We ran r2SCAN+rVV10+SOC on the rhombohedral As<sub>3</sub>GaIn<sub>4</sub>Sb<sub>2</sub>(11-20) surface in #160 (film thickness 6.6 Å) (remark: doubtful: it includes the strain energy of another functional's geometry) and found that its E<sub>surf</sub> is 0.60 J m-2.

We ran DFT (LDA) on rhombohedral Br<sub>6</sub>KNa<sub>2</sub>Y in #146 (remark: doubtful: it includes the strain energy of another functional's geometry) and found that its enthalpy of formation is -1.97 eV/atom.

When the tetragonal As<sub>5</sub>HfLa<sub>4</sub>(100) surface in #79 (film thickness 9.4 Å) is calculated with r2SCAN+SOC (remark: doubtful: it includes the strain energy of another functional's geometry), the E<sub>surf</sub> is 0.93 J m-2.

In the lab, GeMgN2 (Pna21) shows a band gap of 4.28 eV (film, optical transmittance). We ran TM on wurtzite-derived GeMgN<sub>2</sub> and found that its theoretical largest energy gap near the Fermi level is 2.868 eV and its theoretical energy of the lowest unoccupied state relative to the highest occupied state is 2.868 eV.

We ran DFT-PBEsol on a neutral boron vacancy defect (site 1 of 2) in rhombohedral Al<sub>3</sub>B<sub>4</sub>O<sub>12</sub>Tm in #155 (40-site supercell) and found that its total spin moment per cell is 7 Bohr magnetons and its largest atomic spin magnetic moment is 1.831 Bohr magnetons.

When a vanadium substitutional on tantalum (site 1 of 3) in 4H(a)-Se<sub>2</sub>Ta (1 in every 12 substituted) is calculated with DFT-r2SCAN (remark: doubtful: the cells may be in different spin or electronic states, so their differences needn't come from the stated change), the DOS within ~0.4 eV of E<sub>F</sub> is 0.369 states/eV per atom, the spin polarization P close to the Fermi level is 1.33 % and the total spin moment per cell is 0.779 Bohr magnetons.

When the orthorhombic Ag<sub>2</sub>CaSe<sub>4</sub>Si(100) surface in #23 (film thickness 3.5 Å) is calculated with DFT-HSE06, the valence band maximum below the vacuum level is 6.37 eV.

We ran DFT-r2SCAN on the trigonal AsGa<sub>4</sub>NP<sub>2</sub>(11-20) surface in #156 (film thickness 5.6 Å) and found that its electron affinity (EA) is 4.31 eV.

When orthorhombic Au<sub>4</sub>In<sub>3</sub>Sb in #25 is calculated with BLYP, the average volume per atom is 25.0 Å³ per atom.

When a neutral gallium vacancy defect (next to 5 Ga) in tetragonal BaGa<sub>6</sub>Ir in #123 (32-site supercell) is calculated with vdW-DF-C09, the DOS within ~0.4 eV of E<sub>F</sub> is 0.442 states/eV per atom.

When a neutral strontium vacancy defect in tetragonal AsCu<sub>4</sub>Sb<sub>3</sub>Sr<sub>2</sub> in #115 (30-site supercell) is calculated with HISS, the DOS within ~0.4 eV of E<sub>F</sub> is 0.280 states/eV per atom.

We ran HSE03 on the orthorhombic Cs<sub>2</sub>S(110) surface in #62 (film thickness 13.5 Å) and found that its theoretical minimum direct band gap is 2.059 eV.

When the (11-20) surface of BaMnWO6 in P312 (10.2 Å film) is calculated with DFT-r2SCAN, the net magnetic moment μ is 0.33 Bohr magnetons per atom.

We ran DFT-PBEsol on a (100)-oriented slab of ScTe<sub>4</sub> (approximately 13 Å thick, with S on the outermost Te sites) and found that its mean NN distance is 2.709 Å, its out-of-plane distance between the outermost atoms is 9.523 Å and its nearest-neighbour distance from a substitution site to the rest of the slab is 2.515 Å.

Experimentally, Co (P63/mmc) has a volume of 11.08 Å³/atom (diffraction). When hcp Co in P63/mmc is calculated with DFT-PBEsol, the average volume per atom is 10.3 Å³ per atom.

When a neutral Ga-on-Ti antisite (14-fold site) in Ti6Ga2N in P4/mmm (36-atom cell) is calculated with DFT-r2SCAN, the DOS within ~0.4 eV of E<sub>F</sub> is 0.961 states/eV per atom.